Simulation summary

vdW-DF3-opt1 predicts that BaSr2CaMg4Co4Ga8 [I4/mmm] has a DOS near E$_F$ (about ±0.4 eV) of 0.564 states/eV per atom.
rVV10 gives triclinic C$_{14}$H$_{18}$Br$_2$N$_2$Pd [No. 2] (at 4 gigapascals) a mean atomic volume of 8.6 Å³ per atom. In experiments on C14H18Br2N2Pd (P-1) at ambient pressure, the volume is 10.39 Å³/atom (100 K, diffraction).
r²SCAN+rVV10 gives tetragonal Ti$_3$MnPd$_4$ [No. 123] (remark: doubtful: it includes the strain energy of another functional's geometry) an E$_f$ of -0.52 eV per atom.
DFT (PBEsol) gives tetragonal MgHg$_4$Se$_2$Te$_3$ [No. 119] an elastic modulus C$_{11}$ of 67.47 GPa, an elastic modulus C$_{12}$ of 26.34 GPa, an elastic modulus C$_{13}$ of 38.42 GPa, an elastic modulus C$_{33}$ of 52.48 GPa, a VRH Poisson's ratio of 0.366 and a longitudinal acoustic velocity (polycrystalline average) of 2.933 km s⁻¹.
TM gives tetragonal TaFe$_6$Ga [No. 123] (remark: doubtful: it includes the strain energy of another functional's geometry) an E$_f$ of -0.09 eV per atom.
r²SCAN+rVV10 gives 1T-tantalum(IV) telluride [No. 164] a density ρ of 8.763 g cm⁻³, a mean nearest-neighbour distance of 2.795 Å, a unit cell dimension a of 3.708 Å, a unit-cell edge length c of 6.941 Å and a ⟨d$_{NN}$⟩ (Ta site, 6-fold coordination) of 2.795 Å. In the lab, TaTe2 (P-3m1) shows a = 3.7 Å (film, 1 layer, RHEED at room temperature). In the lab, TaTe2 (monoclinic, C2/m) shows a density of 9.4 g/cm³ (298 K).
vdW-DF-cx predicts that monoclinic Hf$_3$S$_3$Se$_2$Te [No. 8] (in the unit cell of Mo$_3$S$_3$Se$_2$Te) has a DOS near E$_F$ (about ±0.2 eV) of 0.422 states/eV per atom.
SOGGA gives tetragonal LaVO4 [I41/amd] (+2% uniaxial strain along [100], other dimensions held) a m$_e$* of 1.20 m_e.
DFT (PBEsol) predicts that tetragonal BeCN$_2$ [No. 122] (biaxially strained by +0.75% in the (001) plane) has a mean atomic volume of 9.5 Å³ per atom.
r2SCAN meta-GGA gives orthorhombic Ti$_4$BC [No. 74] a DOS near E$_F$ (about ±0.4 eV) of 0.634 states/eV per atom.
DFT (PBEsol) predicts that tetragonal Mo$_5$Ni$_4$ [No. 139] (-1% strain applied along the [110] axis) has a calculated bandgap energy of 0.00 eV.
r2SCAN meta-GGA gives tetragonal dizirconium silicide (Zr$_2$Si) [No. 129] a density ρ of 5.936 g cm⁻³, a mean nearest-neighbour distance of 2.782 Å, a unit cell dimension a of 3.923 Å, a unit-cell edge length c of 7.654 Å and a ⟨d$_{NN}$⟩ (Si site, 9-fold coordination) of 2.854 Å. When Zr2Si (tetragonal, I4/mcm) is measured, the density is 5.99 g/cm³ (theoretical density).
mBEEF gives hexagonal SrHOBr [No. 186] a directional harmonic mean hole mass ⟨1/m$_h$*⟩⁻¹ of 1.530 m_e.
r²SCAN+D4 predicts that triclinic C$_{10}$H$_{24}$Cu$_2$N$_4$O$_8$ [No. 2] (at 0.5 gigapascals) (remark: not the ground state) has a maximum atom-resolved spin moment of 0.639 Bohr magnetons.
HSE06+D3 predicts that orthorhombic VNO$_2$F$_6$ [No. 65] has a mean atomic volume of 13.0 Å³ per atom.
SevenNet-0 (machine-learned potential) gives BaSrRu2O6 [P3m1] (remark: without LO-TO splitting) a highest phonon wavenumber at q = 0 (without LO–TO splitting) of 651 1/cm.
r²SCAN+rVV10 gives KAu3S2 [R-3m] a calculated bandgap energy of 0.00 eV.
LAK predicts that cubic RbKHgSb [No. 216] (remark: doubtful: it includes the strain energy of another functional's geometry) has an E$_f$ of -0.27 eV per atom.
HSE06 hybrid DFT gives orthorhombic RbHg$_2$InTe$_4$ [No. 23] a mean atomic volume of 40.7 Å³ per atom.
HSE06 hybrid DFT predicts that rhombohedral AgLi$_2$InF$_6$ [No. 146] (in the unit cell of NaLi$_2$InF$_6$) has a calculated lowest direct band-gap energy E$_{dir}$ of 4.151 eV.
DFT (PBEsol) predicts that monoclinic Ag$_3$Rh$_3$Cu$_6$Al$_4$ [No. 8] has a DOS near E$_F$ (about ±0.4 eV) of 0.302 states/eV per atom.
HSE06 hybrid DFT gives rhombohedral LiAgPb$_2$Cl$_6$ [No. 146] an E$_{onset}$ (α = 10 μm⁻¹) of 4.810 eV, a reflectance (589 nm) of 12.12 %, a n at 589 nm of 2.068, an extinction coefficient at 589 nm of 0.000, a n at 193 nm of 2.716 and an extinction coefficient at 193 nm of 0.967.
DFT-LDA predicts that Ba2Au5Sb2As [P-4m2] has a calculated bandgap energy of 0.00 eV.
MACE-MPA-0 (machine-learned potential) gives trigonal Ni$_8$AuCoSn$_2$ [No. 156] an elastic modulus C$_{11}$ of 256.4 GPa, an elastic modulus C$_{12}$ of 142.2 GPa, an elastic modulus C$_{13}$ of 105.7 GPa, an elastic modulus C$_{33}$ of 269.2 GPa and an elastic modulus C$_{44}$ of 22.06 GPa.